Computed values

WC predicts that orthorhombic La₂O₇Ti₂ (space group No. 36) (-3.6% strain along the [010] axis, no transverse cell relaxation) (remark: doubtful) has a directionally averaged hole effective mass (harmonic mean) of 1.976 m_0.
PBE+D3 predicts that GaInTe₂ (space group No. 160) has a formation energy from the elements of -0.4 eV per atom.
PET-OMat-S (machine-learned potential) predicts that cubic BaMoO₃ has a volume of 14 A^3/atom.
PET-OMat-S (machine-learned potential) predicts that Co₃Cu (space group No. 164) has a formation energy from the elements of 0.0 eV per atom.
PBE0@PBE gives Al₃Ga₅Te₈ (space group No. 156) a calculated VBM–CBM gap of 1.5 eV.
DFT (PBEsol) gives La2AuCuSe4 (space group Pma2) (-1.2% biaxial strain in the (001) plane) (remark: doubtful: the differences between the cells may be largely numerical noise or rounding) a conduction-band effective mass of 0.43 m_0.
RPBE predicts that a free-standing 2D crystal of Mo₂SSe₃ (+4% uniaxial strain along the shortest lattice vector, other dimensions fixed) has a calculated direct gap E_g,dir of 1.236 eV.
revPBE+SOC predicts that GaLi₂PTe (space group No. 123) has a density of electronic states g(E) within roughly 0.2 eV on either side of the Fermi level of 0.239 states/eV per atom.
rev-vdW-DF2 gives GeMoS₂Se₂ (space group No. 8) a density of electronic states g(E) within roughly 0.2 eV on either side of the Fermi level of 0.381 states/eV per atom.
DFT-LDA gives MoHfP2 (space group P-3m1) (+3.6% uniaxial strain along [11-20]) a density of electronic states g(E) within roughly 0.2 eV on either side of the Fermi level of 0.413 states/eV per atom, an energy relative to the unstrained structure of 11.62 meV per atom and a uniaxial tensile stress (negative in compression) of 6.653 GPa.
r2SCAN meta-GGA predicts that C₃TaTiV (space group No. 107) (biaxially strained by -1.6% in the (001) plane) has a density of electronic states g(E) within roughly 0.2 eV on either side of the Fermi level of 0.415 states/eV per atom.
PW91 gives CNZr₂ (space group No. 166) (+1.5% biaxial strain in (0001), no Poisson relaxation) a density of electronic states g(E) within roughly 0.2 eV on either side of the Fermi level of 0.263 states/eV per atom and an average Fermi velocity of 7.913 10⁵ m/s.
MACE-MPA-0 (machine-learned potential) gives YTlO3 (space group R32) a lowest ω_opt(Γ) (< 0 if imaginary) of 91.80 1/cm.
DFT-LDA gives HfTiMoN3 (space group P3m1) a density of electronic states g(E) within roughly 0.2 eV on either side of the Fermi level of 0.484 states/eV per atom.
Vashishta (force field) gives zinc-blende InP (space group No. 216) (-4.5% biaxial strain in (001), no Poisson relaxation) (remark: without LO-TO splitting) a highest Γ-point phonon frequency of 399 1/cm. As measured, unstrained InP (zinc blende, F-43m) has a highest zone-centre phonon of 302 cm⁻¹ (confocal micro-Raman).
r2SCAN meta-GGA gives a sheet of NbWS4 (+1.6% biaxial strain in its plane) an average nearest-neighbour interatomic distance of 2.433 angstrom, a thickness excluding van der Waals radii of 3.084 angstrom, a minimum first-shell distance around W of 2.420 angstrom and a longest W bond length in the first coordination shell of 2.437 angstrom.
DFT (PBE) gives BiGa₅Sb₄ (space group No. 160) a cell length a of 4.432 angstrom, a c-axis lattice parameter of 54.13 angstrom, a density of 5.651 g/cm3 and an average nearest-neighbour interatomic distance of 2.700 angstrom.
PBE0@PBE predicts that a free-standing 2D crystal of HfS₄Zr (biaxially strained in plane by +3%) has a calculated VBM–CBM gap of 3.3 eV.
TPSS predicts that AlAs₄Ga₃ (space group No. 156) (+1.5% uniaxial deformation along [0001]) has a calculated VBM–CBM gap of 0.6 eV. Experimentally, Ga0.75Al0.25As (alloy, F-43m) has a band gap of 1.81 eV (film, 300 K, direct, reflectivity).
DFT (PBEsol) predicts that SrSnO3 (space group R-3) (-3% uniaxial strain along [0001]) has a cell length a of 5.648 angstrom, a c-axis lattice parameter of 15.61 angstrom, a density of 5.876 g/cm3, an average nearest-neighbour interatomic distance of 2.138 angstrom, a minimum first-shell distance around Sn of 2.071 angstrom and a longest Sn bond length in the first coordination shell of 2.131 angstrom. In the lab, unstrained SrSnO3 (orthorhombic, Pnma) shows a density of 6.56 g/cm³ (powder, X-ray density).
DFT-LDA predicts that CFKO₃Sr (space group No. 187) (+1.5% uniaxial deformation along [0001]) (remark: doubtful) has a directionally averaged hole effective mass (harmonic mean) of 1.605 m_0.
DFT-LDA gives Br₃Cl₃K₂Mo (space group No. 160) a density of electronic states g(E) within roughly 0.2 eV on either side of the Fermi level of 0.605 states/eV per atom, a spin polarisation in the vicinity of the Fermi level of 99.99 % and a largest local spin magnetic moment μ_spin of 1.629 μ_B.
DFT (PBEsol) gives Ba₂FeNbO₆ (space group No. 123) (+3% uniaxial deformation along [100]) (remark: not the ground state) a c-axis lattice parameter of 8.101 angstrom, a density of 6.542 g/cm3, an average nearest-neighbour interatomic distance of 2.134 angstrom, a minimum first-shell distance around Nb of 1.952 angstrom, a longest Nb bond length in the first coordination shell of 2.053 angstrom and a mean ε_trans of -0.890 %.
DFT (PBEsol) predicts that Fe₁₂PdPt₃ (space group No. 139) has a density of electronic states g(E) within roughly 0.4 eV on either side of the Fermi level of 1.180 states/eV per atom, a spin polarisation in the vicinity of the Fermi level of -31.67 % and a largest local spin magnetic moment μ_spin of 2.640 μ_B.
GFN1-xTB (tight binding) predicts that MoSe₇TeW₃ (space group No. 6) (biaxially strained by +3% in the (001) plane) (remark: doubtful: it relaxed to a cell whose proportions differ from the given one's by over 8%) has an energy relative to the unstrained structure of 18.55 meV per atom and an average in-plane stress (tensile positive) of 5.115 GPa.
DFT (PBE) predicts that pyrochlore Hg₂Nb₂O₇ (biaxially strained by +0.5% in the (001) plane) (remark: doubtful: it includes the strain energy of another functional's geometry) has an energy relative to the unstrained structure of -2.155 meV per atom.
MACE-MPA-0 (machine-learned potential) gives HfO₂ (space group No. 164) (remark: doubtful: it includes the strain energy of another functional's geometry) a formation energy from the elements of -3.5 eV per atom. Measurements on HfO2 (phase not stated) find a formation enthalpy of -1114 kJ/mol (298 K).
DFT (PBE) gives Al₄Ba (space group No. 139) (biaxially strained by -3% in the (100) plane) a density of electronic states g(E) within roughly 0.2 eV on either side of the Fermi level of 0.278 states/eV per atom, an energy relative to the unstrained structure of 15.66 meV per atom and an average in-plane stress (tensile positive) of -3.671 GPa.
PBE0@PBE gives C₈GeSi₇ (space group No. 8) a calculated direct gap E_g,dir of 3.864 eV.
DFT (PBEsol) gives Al₅Si (space group No. 12) a volume of 16 A^3/atom.
DFT-LDA gives FPSbTl (space group No. 160) (-0.75% uniaxial deformation along [11̄00]) (remark: doubtful: it relaxed to a cell whose proportions differ from the given one's by over 8%) a volume of 21 A^3/atom.
SCAN gives GeNi₄Si₃ (space group No. 6) (remark: doubtful: it includes the strain energy of another functional's geometry) a formation energy from the elements of -0.5 eV per atom.